DFT results

Compound  Symmetry  Case  Method  Volume [Å³/atom]  experiment
monoclinic Cs₂PbBr₄  C2/m  -1% biaxial strain in the (010) plane  PET-OMat-S (machine-learned potential)  42.0  -
chalcopyrite GaAlAs₂  I-42d  -  GFN1-xTB (tight binding)  22.8  -
AgAlSiO4  I-4  -  r2SCAN  13.4  -
orthorhombic HfRhNiCu  Pmmm  +1.6% biaxial strain in the (001) plane  PBEsol  13.8  -
tetragonal Ag₅Al  P4/mmm  -  EAM (force field)  16.9  -
hexagonal LaTeF  P6₃/mmc  -  PBEsol  23.4  -
trigonal Mg₄PbSiO₈  P3m1  -  TPSS  11.7  -
trigonal CdHg₄Zn₃Te₈  P3m1  -  OFR2  32.0  -
hexagonal Zn₄S₃O  P6₃mc  -  r2SCAN  17.4  -
rhombohedral Pb₄SSe₃  R-3m  -  r2SCAN  28.7  -
BaSn2S3  P-3m1  -  PBEsol  26.5  BaSn2S3 (P21/m): volume = 26.70 Å³/atom (diffraction)
orthorhombic K₂NaLiTeSe  I2₁2₁2₁  -  r2SCAN  29.9  -
cubic MgZn₃Se₄  P-43m  -  PET-MAD-S 1.6 (machine-learned potential)  23.6  -
Li4BaSb2  R-3m  -  PBEsol  23.9  -
tetragonal MgZnGeS₄  I-4  -  r2SCAN  21.8  -
monoclinic Ba₂MgIn₃  Cm  at 1.5 GPa  HSE06  31.7  -
orthorhombic Ca₂BiSb₂  Immm  -2.4% biaxial strain in the (100) plane  PBEsol  28.7  -
tetragonal Cs₂MgCdAs₂  P-4m2  -  BEEF-vdW  33.4  -
Cs3Li3Sb2  R-3m  -  r2SCAN  40.1  -
Y3Zr3Sb5As  Cm  -  r2SCAN  26.3  -
orthorhombic YTiB₄  Pmmm  1 + 1 superlattice  PBEsol  10.1  -
rhombohedral In₄NAs₂P  R3m  -  r2SCAN+SOC  24.4  -
tetragonal W₂Mo₃  I4/mmm  -  r2SCAN+D3(BJ)+SOC  15.6  -
monoclinic HgZn₃Se₂Te₂  Cm  -  HSE06  27.6  -